Computed values

With vdW-DF-cx, we obtain for niobium gallium carbide MAX phase a N(E) within ~0.4 eV of EF of 0.411 states/eV per atom.

Calculations on NiMoB (P4/nbm) with PBEsol yield an average volume per atom of 10.3 Å³ per atom.

With HSE12s, we obtain for Zr₃Ir₄ (R3̄) a N(E) within ~0.4 eV of EF of 0.479 states/eV per atom.

Calculations on the (101) facet of La₄PdNi (P4/mcc) (7.1 Å thick film) with WC yield a N(E) within ~0.2 eV of EF of 1.110 states/eV per atom.

Calculations on substitutional niobium on the titanium site in titanium orthosilicate (F4̄3m) (1/4 substitution) with r2SCAN yield a total spin moment per cell of 0.999 Bohr magnetons and a max. atomic spin moment ms of 0.582 Bohr magnetons.

Calculations on PdPt3Ni6 (Pm) with MACE-MPA-0 (machine-learned potential) yield a Voigt–Reuss–Hill shear modulus of 74.62 GPa, a Hill Young's modulus EH of 199.9 GPa, a highest phonon frequency at q = 0 for the cell used in the calculation of 247.8 cm^-1, a Pt₂Ni₃–Pd₂Ni₃ mixing energy (Pm endmembers as reference) of -13.63 meV atom⁻¹, an isotropic Poisson ratio (VRH) of 0.340 and a longitudinal sound speed in the polycrystalline material of 4.799 km s⁻¹.

With r²SCAN+rVV10, we obtain for Ir2AgZn9 (P4/mmm) a N(E) within ~0.4 eV of EF of 0.278 states/eV per atom.

With r2SCAN, we obtain for ScCu2Al3 (P6/mmm) a N(E) within ~0.4 eV of EF of 0.277 states/eV per atom.

Calculations on a neutral nitrogen interstitial in ZrPtNi₄ (F4̄3m) (24-atom supercell) with PBEsol yield a N(E) within ~0.4 eV of EF of 0.988 states/eV per atom.

With r2SCAN, we obtain for RbSeO₄F (P1̄) (remark: doubtful: it includes the strain energy of another functional's geometry) a formation energy of -0.95 eV atom⁻¹.

Calculations on the (010) facet of LaAuS₂ (C2/m) (4.6 Å thick film) with HSE06 yield a calculated electronic band gap of 3.32 eV.

Calculations on a neutral H interstitial in Sc3RuGa2Al3 (P31m) (27-atom cell) with PBEsol yield a N(E) within ~0.4 eV of EF of 0.476 states/eV per atom.

With r2SCAN, we obtain for the (110) facet of Ti₅Mn₄Co (P4/mmm) (8.3 Å thick film) (remark: doubtful) a net magnetization of 0.67 μB per atom.

With LDA, we obtain for a two-dimensional structure of TiHf₂S₆ (P3̄1m) (1-layer slab) (remark: doubtful: it includes the strain energy of another functional's geometry) a formation energy of -1.55 eV atom⁻¹.

With PBEsol, we obtain for the (010) facet of SrCuBiS₃ (P2₁/m) (5.9 Å thick film) a surface energy σ of 0.70 J/m².

Calculations on the (010) surface of Ca3Pd4Sn2 (C2/m) (6.8 Å film) with r2SCAN (remark: doubtful) yield a N(E) within ~0.2 eV of EF of 0.614 states/eV per atom.

With HSE06, we obtain for the (010) facet of BiSb₃Se₆ (P2₁/m) (8.0 Å thick film) a surface energy σ of 0.11 J/m².

With r2SCAN, we obtain for IrPd₂Zn₅ (I4/mmm) an average volume per atom of 13.8 Å³ per atom.

Calculations on Cr substituting for Ti in gamma-TiAl (P4/mmm) (1 in 16) with r2SCAN yield a substitution energy of 1.31 eV.

With HSE06, we obtain for HgGa4As4S (R3m) a calculated minimum direct band gap of 1.149 eV.

Calculations on substitutional cobalt on the vanadium site (12-fold site) in LaVOSe₂ (C2/m) (1/6 substitution) with SOGGA (remark: doubtful: it includes the strain energy of another functional's geometry) yield a substitution energy of 2.26 eV.

With r2SCAN, we obtain for a sheet of WTe2 (P-6m2) (2 layers) a CBM depth below vacuum of 3.67 eV.

Calculations on the (110) facet of Ta₂AuAl (P4/mmm) (4.0 Å thick film) with PBEsol yield an E_vac − EF of 4.18 eV.

With r²SCAN-L, we obtain for neutral interstitial bismuth in Y₄BiAs₂Se (P2/m) (vs. pure elements, 32 atoms/cell) (remark: doubtful: it includes the strain energy of another functional's geometry) a defect formation energy of 3.59 eV.

With HSE06, we obtain for the (112̄0) facet of InAl₄P₄As (R3m) (4.0 Å thick film) an average distance from each atom to its closest neighbor of 2.323 angstrom, a separation of the film's two opposite outermost atomic planes of 2.663 angstrom and a min. internuclear distance of 2.284 angstrom.

Calculations on substitutional silver on the zinc site (next to 4 Mn and 8 Zn) in MnAuZn₆ (P4/mmm) (4.17% Ag doping) with PBEsol yield a lattice constant a of 3.937 angstrom, a unit-cell edge length c of 7.247 angstrom, a ⟨d⟩ from the doped site to its 12 NNs of 2.715 angstrom and a lattice volume change on a per-atom basis of 0.933 %.

Calculations on Ba₅In₄S₇Te₄ (Imm2) with HSE06 yield a lattice constant a of 4.395 angstrom, a cell parameter along the b axis of 39.49 angstrom and a unit-cell edge length c of 7.430 angstrom. In the lab, it shows a = 4.376, b = 39.11, c = 7.345 Å (293 K, diffraction, on the paper's own axes).

Calculations on the (010) facet of Pd₄CuSn (C2/m) (8.6 Å thick film) with HSE06 yield a N(E) within ~0.2 eV of EF of 0.294 states/eV per atom.

With MGGAC, we obtain for MgNi (P6₃/mmc) a N(E) within ~0.4 eV of EF of 0.691 states/eV per atom.

With optB88-vdW, we obtain for a two-dimensional structure of HgGaTeI (P3m1) (3 ML) an electron band mass of 0.12 mₑ.

Calculations on SrAuSbTe₃ (P2₁/m) with MACE-MPA-0 (machine-learned potential) yield a lowest zone-center optical phonon frequency (negative if imaginary) of 28.31 cm^-1.

Calculations on HfZr₂Tl₆Ga₃ (Fmmm) with vdW-DF3-opt2 (remark: doubtful: it includes the strain energy of another functional's geometry) yield a formation energy of -0.02 eV atom⁻¹.